DFT results

At the BLYP level, Sn2PbCdS4 (space group P4/mmm) shows an average volume per atom of 27 A^3/atom.
According to r²SCAN, Sc2TlInSe4 (space group P2/m) has an average volume per atom of 26 A^3/atom.
According to PET-OMat-S (machine-learned potential), GdTlSe2 (space group R-3m) has an average volume per atom of 30 A^3/atom.
According to MACE-MPA-0 (machine-learned potential), MgTiO3 perovskite (space group Pnma) has an average volume per atom of 10 A^3/atom. In the lab, MgTiO3 (R-3) shows a volume of 10.25 Å³/atom (diffraction).
According to vdW-DF3-opt2, Ta3CSe3 (space group R-3) has an average volume per atom of 18 A^3/atom.
At the r²SCAN level, beta-MoB (space group Cmcm) shows an average volume per atom of 10 A^3/atom. Experimentally, MoB (I41/amd) has a volume of 10.23 Å³/atom (diffraction).
At the r²SCAN+D4 level, CaAg2In (space group P6_3/mmc) shows an average volume per atom of 22 A^3/atom.
At the MACE-MPA-0+D3(BJ) (machine-learned potential) level, SrO3 (space group Aea2) shows an average volume per atom of 14 A^3/atom.
At the GGA-PBEsol level, Li4SrBi2 (space group R-3m) shows an average volume per atom of 24 A^3/atom.
At the GGA-PBEsol level, CaRu2As2 (space group I4/mmm) shows an average volume per atom of 18 A^3/atom.
At the GGA-PBEsol level, LaNiSnSi (space group Cmcm) shows an average volume per atom of 20 A^3/atom.
According to rVV10, In2SeS (space group Pmn21) has an average volume per atom of 29 A^3/atom.
According to DFT-LDA, Rb2ZrBr5Cl (space group I4mm) has an average volume per atom of 30 A^3/atom.
According to PET-MAD-S 1.6 (machine-learned potential), PbHfO3 (space group P2_1/m) has an average volume per atom of 15 A^3/atom. When PbHfO3 (Pbam) is measured, the volume is 13.97 Å³/atom (diffraction).
According to PET-OMat-S (machine-learned potential), VNi2Al (space group P4/mmm) has an average volume per atom of 12 A^3/atom.
At the r²SCAN level, In3Ga2AsNSb3 (space group P1) shows an average volume per atom of 26 A^3/atom.
At the EAM (force field) level, Pt4NiAl4Co (space group Amm2) (remark: doubtful: it relaxed to a cell whose proportions differ from the given one's by over 8%) shows an average volume per atom of 14 A^3/atom.
According to PET-MAD-S 1.6 (machine-learned potential), LaYScGa2 (space group F222) has an average volume per atom of 26 A^3/atom.
At the HSE level, Na5LiO6 (space group R32) shows an average volume per atom of 12 A^3/atom.
At the MACE-MPA-0 (machine-learned potential) level, Fe2Pt2Cu5Ni (space group Pm) shows an average volume per atom of 13 A^3/atom.
According to DFT-LDA, Ti2NiAs (space group P21/m) has an average volume per atom of 14 A^3/atom.
At the r²SCAN level, Li3AcBi2 (space group P-3m1) shows an average volume per atom of 26 A^3/atom.
According to GGA-PBEsol, GeSi5 (space group R32) has an average volume per atom of 20 A^3/atom.
According to r²SCAN, CaCuSi2 (space group Cmcm) has an average volume per atom of 18 A^3/atom.